Simulation summary

We ran HSE on tetragonal LaGa6Pd (space group P4/mmm) (remark: doubtful) and found that its density of states within about 0.2 eV of the Fermi level is 0.247 states/eV per atom.

When rhombohedral Li2NbAsO6 (space group R-3) is calculated with r²SCAN (remark: without LO-TO splitting), the highest zone-center phonon frequency is 871 cm-1.

When rhombohedral Sr3Mn2O8 (space group R-3m) is calculated with r²SCAN, the volume is 13.7 Å³/atom.

When triclinic Au2In2Te3Se (space group P1) is calculated with GGA-PBEsol, the volume is 28.6 Å³/atom.

Experimentally, FePt (P4/mmm) at ambient pressure has a net moment of 1.7 μB/atom. When L10 iron platinum (at a pressure of 12 GPa) is calculated with r²SCAN, the net magnetic moment is 1.75 μB/atom.

We ran sX-LDA on monoclinic Na2H2ClF3 (space group Pm) (+3% equibiaxial strain in (001)) and found that its calculated band gap is 5.56 eV.

Experiment gives Ca3Nb2O8 (phase not stated) a static permittivity of 41 (ceramic, at 8.6 GHz). When Ca3Nb2O8 (space group C2/m) is calculated with r²SCAN, the static dielectric constant is 17.9.

We ran HSE on YLu5WO12 (space group P1) and found that its calculated smallest direct gap is 4.454 eV.